GW (G0W0@r²SCAN) run on tetragonal MgSc₂SnN₄ (No. 121) finished: theoretical E_g (direct) = 3.758 eV
DFT (PBEsol) run on triclinic KSnS₃ (No. 2), (001) biaxial strain, ε = -3% finished: theoretical E_g (direct) = 1.492 eV
DFT-LDA run on monoclinic ordered Mg₀.₅Zn₀.₅Se₀.₂₅Te₀.₇₅ (No. 8) finished: theoretical E_g (direct) = 1.118 eV
evGW0@r²SCAN run on trigonal ordered In₀.₁₂₅Ga₀.₁₂₅Al₀.₇₅N (No. 156) finished: theoretical E_g (direct) = 2.584 eV
HSE06 hybrid DFT run on hexagonal magnesium boron nitride, under biaxial strain of +1% in the (112̄0) plane, other dimensions fixed finished: theoretical E_g (direct) = 2.581 eV, energy relative to the unstrained structure = 1.902 meV per atom, average in-plane stress (tensile positive) = 2.557 GPa
HSE06 hybrid DFT run on rutile-type zirconium dioxide (No. 136) finished: theoretical E_g (direct) = 5.159 eV [measured: ZrO2 (monoclinic, P21/c): smallest direct gap 5.3 eV (electron energy loss spectroscopy)]
SCAN0 run on tetragonal ordered Rb₀.₂₅K₀.₇₅NaS (No. 107) finished: theoretical E_g (direct) = 4.495 eV
M06 run on lonsdaleite germanium, -2% strain applied along the [11̄00] axis finished: theoretical E_g (direct) = 0.826 eV
r2SCAN meta-GGA run on rhombohedral KIrS₂ (No. 160), +1.5% strain applied along the [0001] axis finished: theoretical E_g (direct) = 1.595 eV
DFT (PBEsol) run on orthorhombic Mg₃CaO₄ (No. 47) finished: theoretical E_g (direct) = 3.973 eV
r2SCAN meta-GGA run on rhombohedral Na₂TaBiO₆ (No. 146), (101̄0) biaxial strain, ε = -0.8% finished: theoretical E_g (direct) = 2.163 eV
DD-r²SCANH run on Bi2SiO5 (Cmc21), -1% uniaxial strain along [100] finished: theoretical E_g (direct) = 4.748 eV
DD-RSH-CAM run on LuCuO2 (R-3m) finished: theoretical E_g (direct) = 5.154 eV
MN15 run on K4H2ClBr (P2/m), at 6 GPa finished: theoretical E_g (direct) = 6.518 eV
SCAN run on cubic CsRbHgTe (No. 216) finished: theoretical E_g (direct) = 2.339 eV
SCAN0 run on rhombohedral Cs₃Ag₃P₂ (No. 166) finished: theoretical E_g (direct) = 2.974 eV
B3LYP run on triclinic K₄PtP₂S₈ (No. 2) finished: theoretical E_g (direct) = 3.542 eV, Voigt–Reuss–Hill shear modulus = 4.42 GPa, aggregate Young's modulus Y (VRH) = 11.67 GPa, Poisson's ratio ν_H in the Hill approximation = 0.319, longitudinal acoustic velocity (polycrystalline average) = 2.566 km/s, S-wave velocity of the polycrystalline material = 1.323 km/s
HSE06 hybrid DFT run on rhombohedral LiAgPb₂I₆ (No. 146), under 8 GPa finished: theoretical E_g (direct) = 3.309 eV
GW (G0W0@PBE) run on ZnS (P3m1), +2.4% biaxial strain in the (0001) plane finished: theoretical E_g (direct) = 3.091 eV [measured: unstrained ZnS (sphalerite, F-43m): band gap 3.6 eV (at Γ)]
DD-r²SCANH run on tetragonal KRb₂F₃ (No. 139) finished: theoretical E_g (direct) = 9.125 eV
HSE06 hybrid DFT run on monoclinic ordered In₀.₂₅Al₀.₇₅Sb₀.₅As₀.₅ (No. 8) finished: theoretical E_g (direct) = 0.596 eV, hole effective mass (harmonic mean over directions) = 0.189 m_0
WC run on rhombohedral RbScTe₂ (No. 166), -1% strain applied along the [11̄00] axis finished: theoretical E_g (direct) = 1.257 eV
HSEsol run on wolframite-type magnesium molybdate (No. 13) finished: theoretical E_g (direct) = 3.913 eV [measured: MgMoO4 (C2/m): optical gap 4.97 eV (the energy at which the edge's Urbach tails converge, from 100 to 500 K, by optical absorption, on a single crystal)]
DFT (PBEsol) run on orthorhombic CdBe₂STe₂ (No. 21) (remark: doubtful: the gap is so narrow that the bands may be crossed or inverted) finished: theoretical E_g (direct) = 0.381 eV
r²SCAN0 run on Sb2O2Se (I4/mmm) finished: theoretical E_g (direct) = 2.391 eV
GW (G0W0@r²SCAN) run on CuC2N3 (Cmcm) finished: theoretical E_g (direct) = 3.433 eV
HSE06 hybrid DFT run on tetragonal zinc molybdate (ZnMoO₄) (No. 88), under 4 GPa finished: theoretical E_g (direct) = 3.388 eV [measured: ZnMoO4 (wolframite, P2/c) at ambient pressure: band gap 3.22 eV]
DFT (PBEsol) run on Al3NAs2 (I-4m2), +4.5% biaxial strain in the (001) plane, other dimensions held finished: theoretical E_g (direct) = 0.379 eV
r²SCAN50 run on tetragonal ordered Sn₀.₂₅Ge₀.₇₅S₂ (No. 81) finished: theoretical E_g (direct) = 5.961 eV
DFT (PBEsol) run on half-Heusler TiPdSn (No. 216) finished: theoretical E_g (direct) = 1.252 eV
r²SCAN+D3(BJ)-ATM+SOC run on rhombohedral Cs₃Ag₃Sb₂ (No. 166) finished: theoretical E_g (direct) = 1.701 eV
HSE06 hybrid DFT run on trigonal yttrium oxyselenide (Y₂O₂Se) (No. 164), under biaxial strain of +3.6% in the (0001) plane, other dimensions fixed finished: theoretical E_g (direct) = 3.383 eV